Within r2SCAN, PuF3 [No. 194] (uniaxial strain ε = +2.4% along [11-20]) is found to have a magnetization M of 1.2 μB/atom.
MoZrTi2Se8 [No. 10] was studied in HSE06, where its magnetization M equals 0.2 μB/atom.
PdFeSb [No. 129] (parallel spin alignment) was studied in PBEsol, where its magnetization M equals 0.8 μB/atom.
Within rMS-RPBEl, Mn2PtPdNi4 [Pmm2] is found to have a magnetization M of 1.3 μB/atom.
MnBa2O3 [No. 164] (at 16 GPa) was studied in HSE03, where its magnetization M equals 0.8 μB/atom.
Within mBEEF, Cr3Co [Pm-3n] (+1.6% uniaxial strain along [001]) is found to have a magnetization M of 0.7 μB/atom.
NiAsO2 [No. 1] (ferromagnetic order) was studied in HSE06, where its magnetization M equals 0.2 μB/atom.
Within r2SCAN, MnCdSi [No. 129] (remark: not the ground state) is found to have a magnetization M of 1.1 μB/atom.
Within WC, Fe4SiGe3 [No. 8] (ferromagnetic order) is found to have a magnetization M of 0.6 μB/atom.
D019 Fe3Ga [P63/mmc] was studied in PBEsol+SOC, where its magnetization M equals 1.6 μB/atom.
TiNiO3 [No. 155] (R32 ordered phase, 88% dissimilar pairs) was studied in PBEsol (remark: not the ground state), where its magnetization M equals 0.4 μB/atom. In the lab, TiNiO3 (R-3) shows a saturation moment per atom of 0.446 μB (in a saturating field, 1.5 K, pulsed-field magnetisation).
Within LDA, PdPtFe6 [No. 225] is found to have a magnetization M of 1.9 μB/atom.
Within rVV10, C12H36Br2P4Tc [No. 121] is found to have a magnetization M of 0.0 μB/atom.
NpO2 [No. 225] was studied in rVV10+U, where its magnetization M equals 1.0 μB/atom.
Within PBEsol+U+SOC, CrCoY2O6 [No. 148] (at the lattice parameters of La2CoCrO6) is found to have a magnetization M of 0.3 μB/atom.
Within HISS, Co4NiGe2 [No. 166] (biaxially strained by -1.5% in the (0001) plane) is found to have a magnetization M of 1.0 μB/atom.
FeGaIn [Pmmm] (on the lattice of FeGaAl) was studied in rMS-RPBEl, where its magnetization M equals 0.3 μB/atom.
MoMnIrGe [F-43m] was studied in WC (remark: doubtful), where its magnetization M equals 0.5 μB/atom.
CrCa2O4 [No. 139] (+4.5% [110]/[001] shear strain) was studied in r2SCAN, where its magnetization M equals 0.3 μB/atom.
Within HSE03, Ga3AgFe2 [No. 123] (at the lattice parameters of Fe2AgAl3) is found to have a magnetization M of 0.7 μB/atom.
MnTe2 [R-3m] was studied in HSE06, where its magnetization M equals 1.1 μB/atom.
Within r2SCAN, Mn3Si2Te6 [No. 163] (at 6 GPa) (remark: not the ground state) is found to have a magnetization M of 1.0 μB/atom.
In3VO6 [No. 146] (ferromagnetic (0001) sheets with alternating magnetization) was studied in mBEEF, where its magnetization M equals 0.0 μB/atom.
Mn3PtPd2 [P4/mmm] was studied in PBEsol (remark: not the ground state), where its magnetization M equals 2.2 μB/atom.
Rb3MnO4 [I-42m] (at 0.5 GPa) was studied in HSE06, where its magnetization M equals 0.2 μB/atom.
Within PBEsol, Co4PtAl3 [P4mm] is found to have a magnetization M of 0.6 μB/atom.
Within r²SCAN+D3(BJ), Ti2TaS2Se4 [No. 8] (at the lattice parameters of TaSn2S2Se4) is found to have a magnetization M of 0.1 μB/atom.
AuAgCo4Y6 [No. 139] was studied in GAM, where its magnetization M equals 0.2 μB/atom.
NiCa2O4 [No. 227] (at the lattice parameters of Sr2NiO4) was studied in optB88-vdW, where its magnetization M equals 0.6 μB/atom.
Pt5Co6Ti [No. 65] (at the lattice parameters of TiCo6Al5) was studied in r2SCAN (remark: doubtful), where its magnetization M equals 0.9 μB/atom.
CoRh5 [No. 164] was studied in r2SCAN, where its magnetization M equals 0.4 μB/atom.
Co2UGe2 [No. 139] (biaxially strained by +2.4% in the (001) plane, cell otherwise fixed) was studied in WC (remark: doubtful: the cells may be in different spin or electronic states, so their differences needn't come from the stated change), where its magnetization M equals 0.0 μB/atom.